DFT results

According to DFT-r2SCAN, GdCuO3 in R-3c has a volume of 10.8 Å³/atom.
According to DFT-r2SCAN, Cd3HgS4 in Pmm2 has a volume of 25.6 Å³/atom.
Measurements on LaSO (Cmce) find a volume of 19.43 Å³/atom (diffraction). At the mBEEF level, LaSO in Cmce shows a volume of 19.6 Å³/atom.
According to MACE-MPA-0 (machine-learned potential), AgCu3Bi3 in I4mm has a volume of 21.5 Å³/atom.
In the lab, Ba2CaWO6 (I4/m) shows a volume of 14.81 Å³/atom (diffraction). At the DFT-HSE06 level, Ba2CaWO6 in C2/m shows a volume of 14.8 Å³/atom.
According to DFT-PBEsol, Cd3Zn3S2Se4 in P3m1 has a volume of 24.1 Å³/atom.
According to rev-vdW-DF2, In2TeS in Ima2 ((001) in-plane biaxial strain of +1.2%) has a volume of 30.2 Å³/atom.
Measurements on unstrained TeO2 (P41212) find a volume of 14.66 Å³/atom (diffraction). According to WC, α-TeO2 ((001) in-plane biaxial strain of +3%) has a volume of 15.1 Å³/atom.
At the DFT-r2SCAN level, Cd2Si in Fm-3m (remark: doubtful) shows a volume of 22.1 Å³/atom.
Measurements on Pu2O2S (P-3m1) find a volume of 18.13 Å³/atom (diffraction). According to DFT-HSE06, Pu2O2S in P-3m1 has a volume of 18.2 Å³/atom.
According to DFT-r2SCAN, Zr3Ru2Pt in P4/mmm has a volume of 17.8 Å³/atom.
According to BLYP, MgInSnBi in P4mm has a volume of 31.0 Å³/atom.
At the DFT-PBEsol level, CoCu2Al3 in P4/mmm shows a volume of 12.3 Å³/atom.
According to PET-OMat-S (machine-learned potential), V3Zn in Pm-3m has a volume of 13.6 Å³/atom.
At the r2SCAN+D3(BJ) level, SnBr2I2 in C2/c (external pressure of 0.5 GPa) shows a volume of 39.0 Å³/atom.
Measurements on PdSi (Pnma) find a volume of 14.65 Å³/atom (diffraction). According to SCAN+rVV10, PdSi in Pm-3m has a volume of 13.6 Å³/atom.
According to DFT-r2SCAN, Au2CdSiSe4 in I-42m has a volume of 25.3 Å³/atom.
At the Hartree-Fock level, Sc4P3Bi in Pm-3m shows a volume of 23.1 Å³/atom.
At the DFT-r2SCAN level, Cr2NiGe in P4/mmm shows a volume of 11.6 Å³/atom.
According to rVV10, C7H8N4Te in P2_1 (external pressure of 3 GPa) has a volume of 9.1 Å³/atom.
According to DFT-r2SCAN, MgSnN2 in Cm has a volume of 14.0 Å³/atom.
At the SevenNet-0 (machine-learned potential) level, EuLi4P3 in P4/mmm shows a volume of 17.4 Å³/atom.
At the BLYP level, L11 PtCu shows a volume of 14.8 Å³/atom.
According to DFT-PBEsol, InAlPAs in I4_1md has a volume of 19.6 Å³/atom.